Simulation summary

Crystal  Space group  System  Functional  Remark  Result  experiment
F  R-3m  -  HSE06+D3  -  softest optical mode frequency at q = 0 (negative if unstable) 25.63 cm^-1  -
P1 S1 Zr1  P4/nmm  -  SCAN  doubtful: it includes the strain energy of another functional's geometry  heat of formation -1.44 eV atom⁻¹  -
In2 N6 Sc3 Y1  P2/m  -  WC  -  theoretical direct gap E_g,dir 0.792 eV  -
MnHfH6  R-3m  -  DFT-LDA  -  density of states within about 0.2 eV of the Fermi energy 0.329 states/eV per atom; spin polarization near E_F -93.50 %; largest single-site spin moment (m_max) 1.078 Bohr magnetons  -
Cd2 Mg1 Se4 Zn1  Pm  -  DD-RSH-CAM  -  theoretical direct gap E_g,dir 2.621 eV  -
GaAl6P4As3  R3m  +2% biaxial strain in the (11-20) plane, other dimensions held  PET-OMat-S (machine-learned potential)  -  strain energy per atom 9.399 meV/atom; mean in-plane stress σ_∥ (positive = tensile) 3.320 GPa  -
Ca3 In1 O1  Pm-3m  -  r2SCAN meta-GGA  without LO-TO splitting  highest Γ-point phonon frequency 280 cm^-1  -
rhombohedral double perovskite Ba2BiSbO6  -  biaxially strained by +2% in the (0001) plane  r2SCAN meta-GGA  -  unit-cell edge length a 6.202 Å; c lattice constant 14.48 Å; D_calc 7.246 g/cm³; mean nearest-neighbour (NN) spacing 2.206 Å; strain perpendicular to the (0001) plane -1.726 %  unstrained Ba2BiSbO6 (R-3): a = 6.057, c = 14.781 Å (diffraction)
Al2 Co1 Si1  P63/mmc  -  DFT (PBEsol)  -  volume 13.1 Å³ per atom  -
Pt1 Ru1 Sc1 Sn1  I-4m2  -  r²SCAN+rVV10  -  heat of formation -0.79 eV atom⁻¹  -
Au4 Pt5  I4/mmm  -  SCAN  doubtful: it includes the strain energy of another functional's geometry  heat of formation 0.08 eV atom⁻¹  -
Au2 Ba1 S2 Se2 Sn1  C2  lattice fixed to that of BaAg2SnS2Se2  PET-OMAD-S (machine-learned potential)  without LO-TO splitting  highest Γ-point phonon frequency 318 cm^-1  -